[PBEsol] MgZn4O5 [#160]: CBM effective mass = 0.18 m₀
[PBEsol] Fe3Ni2 [#12], under biaxial strain of +1.2% in the (100) plane: max. atomic spin moment ms = 2.518 μ_B, average in-plane stress (σxx + σyy)/2 (tensile > 0) = 1.410 GPa [measured: unstrained Fe0.6Ni0.4 (alloy, Fm-3m): ordered moment 2.44 μB (polycrystal, for Fe, 298 K, disordered, neutron scattering)]
[PBEsol] TaNbV2O10 [Pm], +2.4% biaxial strain in the (100) plane: cell volume per atom = 13.2 Å^3/atom
[PBEsol] IrO2 [Pa-3]: cell volume per atom = 9.6 Å^3/atom [measured: IrO2 (P42/mnm): volume 10.68 Å³/atom (diffraction)]
[HSE06@PBE] BiAsSTe2, two-dimensional crystal, in the unit cell of BiSbSTe2 (remark: doubtful): electron affinity = 4.49 eV
[vdW-DF-C09] WC [#160], (0001) biaxial strain, ε∥ = -3.6%, ε⊥ = 0: DOS near EF (about ±0.2 eV) = 0.366 states/eV per atom, average band velocity magnitude at EF = 4.772 10⁵ m/s, E(ε) − E(0) = 80.95 meV atom⁻¹, average in-plane stress (σxx + σyy)/2 (tensile > 0) = -38.03 GPa
[PBE+D3(BJ)] ZrTiSe4 [#10], under biaxial strain of -2.4% in the (100) plane: E(ε) − E(0) = 11.16 meV atom⁻¹, average in-plane stress (σxx + σyy)/2 (tensile > 0) = -3.324 GPa
[r2SCAN] TaWC2 [#164]: DOS near EF (about ±0.2 eV) = 0.440 states/eV per atom, average band velocity magnitude at EF = 4.751 10⁵ m/s
[r2SCAN] CaPb2 [#194], under biaxial strain of -3% in the (0001) plane: cell volume per atom = 32.8 Å^3/atom
[PBEsol] YSc2InN4 [#8], uniaxial strain ∥ [100]: +1.5%: computed electronic band gap = 0.62 eV
[GLLB-SC] W2Mo2Se3Te5 [#156], uniaxial strain ∥ [0001]: +2%: reciprocal of the direction-averaged inverse hole effective mass = 0.719 m₀
[rev-vdW-DF2] AlBN2 [#38], 2 GPa: cell volume per atom = 10.2 Å^3/atom
[PBEsol] CrTiTaN3 [#164]: DOS near EF (about ±0.4 eV) = 0.439 states/eV per atom, spin polarization around the Fermi energy = -4.36 %, max. atomic spin moment ms = 2.014 μ_B
[SevenNet-l3i5 (machine-learned potential)] BaSc2ZrO6 [#121] (remark: without LO-TO splitting): maximum zone-center phonon frequency (no LO-TO splitting) = 698 1/cm
[GW (G0W0@PBE)] Ga2Al2P3Sb [#6]: computed electronic band gap = 1.15 eV
[PBE] Pb4Ge3Sn [R3m]: formation energy = 0.23 eV/atom
[PET-OMat-S (machine-learned potential)] CeLaSb2Te2 [#99], uniaxial strain ∥ [100]: -1.5%: cell volume per atom = 30.4 Å^3/atom
[LDA] PdPtSe2 [C2/m]: formation energy = -0.21 eV/atom
[LDA] PbHgSSe [#160]: cell volume per atom = 30.5 Å^3/atom
[PBE] FePtCoNi [Pmmm]: average band velocity magnitude at EF = 3.578 10⁵ m/s, spin polarization around the Fermi energy = -49.60 %, max. atomic spin moment ms = 2.917 μ_B
[PBE] GeSi4C5 [#160]: CBM effective mass = 0.33 m₀
[PBE+D3(BJ)] HfS2 [#186]: computed min. direct gap = 1.856 eV
[PBE] BVSi2 [#160]: formation energy = 0.13 eV/atom
[PBE] DyFePb [#62]: cell volume per atom = 22.5 Å^3/atom